K4ZnCSe [R3m, no. 160], -2% biaxial strain in the (0001) plane | PET-OMat-S (machine-learned potential) | V/N: 31.4 Å³/atom
W | PW91 | mean density of states in a window of roughly ±0.2 eV centred on E_F: 0.456 states/eV per atom | mean Fermi speed: 8.028 10⁵ m/s
intermetallic SrAg5 [P6/mmm, no. 191] | AM05 | DOS(E_F): 0.411 states/eV per atom
lithium fluoride LiF, +1% uniaxial strain along [001] | DFT-r2SCAN | calculated bandgap: 9.99 eV; vs expt.: unstrained LiF (Fm-3m): band gap 13.6 eV (direct)
15R-ZnS [R3m], +1.12% shear strain between [1-100] and [0001] | PET-OMat-S (machine-learned potential) | strain-induced change in total energy: 0.249 meV per atom | stress in shear: 0.346 GPa
iron nickel boride FeNi3B4 [Pm, no. 6], +1.8% shear strain between [010] and [001] | DFT-PBEsol | average nearest-neighbor distance: 1.933 Å | minimum distance from B to its nearest neighbors: 1.777 Å | distance from boron to the furthest atom in its first coordination sphere: 1.816 Å
ZnSiO3 [Cm, no. 8], -1% uniaxial strain along [001] | rigid-ion Morse (force field) | V/N: 10.0 Å³/atom; vs expt.: unstrained ZnSiO3 (C2/c): volume 11.05 Å³/atom (diffraction)
In2SeS [P-6m2, no. 187], -1% biaxial strain in the (0001) plane | vdW-DF-C09 | effective mass of electrons: 0.10 m0